Simulation summary

At the DFT-LDA level, a sheet of 1T-SnSe2 in P-3m1 (1 layer) shows a calculated smallest direct gap of 0.988 eV. As measured, bulk SnSe2 (CdI2 type, P-3m1) has a smallest direct gap of 1.97 eV (single crystal, 77 K, allowed direct transitions, optical absorption edge).

At the HSE03 level, boron nitride(110) surface in F-43m (9.0 Å thick film) shows a calculated smallest direct gap of 3.902 eV. Experiment gives BN (hexagonal (layered), P63/mmc) a smallest direct gap of 6.42 eV (film, 300 K, photocurrent excitation spectroscopy).

According to DFT (PBEsol), chalcopyrite silver gallium sulfide(110) surface in I-42d (8.2 Å thick film) has a calculated smallest direct gap of 1.816 eV. In experiments on bulk AgGaS2 (chalcopyrite, I-42d), the band gap is 2.7 eV (298 K).

According to rev-vdW-DF2, orthorhombic magnesium silicon nitride(010) surface in Pna21 (16.2 Å thick film) has a calculated smallest direct gap of 3.224 eV. Experimentally, MgSiN2 (Pna21) has a smallest direct gap of 6.35 eV (film, optical transmittance).

According to LDA (VWN), a 2D slab of PtSnS4 in P2/m (4-layer-thick film) has a calculated smallest direct gap of 1.206 eV.

At the HSEsol level, SiGe(11-20) surface in P-3m1 (9.9 Å thick hydrogen-passivated film) shows a calculated smallest direct gap of 1.958 eV.

According to DFT (PBE), Ga2AlIn3N6(10-10) surface in P31m (10.1 Å thick film) has a calculated smallest direct gap of 0.819 eV.

At the PBE+D3 level, HgZnSTe(11-20) surface in R3m (4.3 Å thick film) shows a calculated smallest direct gap of 2.079 eV.

At the DFT (PBE) level, SnGe2SeTe2 in P3m1 shows a calculated smallest direct gap of 0.352 eV.

According to PBE+D3(BJ), monoclinic gallium(III) sulfide(010) surface (6.6 Å thick film) has a calculated smallest direct gap of 2.067 eV. Experimentally, bulk Ga2S3 (monoclinic, Cc) has a band gap of 3.05 eV (single crystal, 300 K, thermoreflectance).

According to DFT (PBE), scandium oxide(100) surface in C2/m (5.6 Å thick film) has a calculated smallest direct gap of 3.840 eV. When bulk Sc2O3 (cubic, Ia-3) is measured, the band gap is 6.0 eV.

At the HSE06@PBE level, SnGeO4 in Cmmm shows a calculated smallest direct gap of 2.345 eV.

At the HSE06@PBE level, a 2D slab of antimony trisulfide in C2/m (2-layer-thick film) shows a calculated smallest direct gap of 1.673 eV. In the lab, bulk Sb2S3 (Pnma) shows a smallest direct gap of 1.72 eV (single crystal, optical absorption).

At the HSE06@PBE level, Al3As2Sb in Imm2 shows a calculated smallest direct gap of 1.674 eV.

At the r²SCAN+D3(BJ) level, a sheet of Janus SnSSe in P3m1 (3 layers) shows a calculated smallest direct gap of 1.334 eV.

At the DFT-LDA level, the (0001) face of low quartz (silica) (5.5 Å thick film) shows a calculated smallest direct gap of 3.558 eV. When bulk SiO2 (P42/mnm) is measured, the optical gap is 8.75 eV (single crystal, 290 K, optical absorption threshold).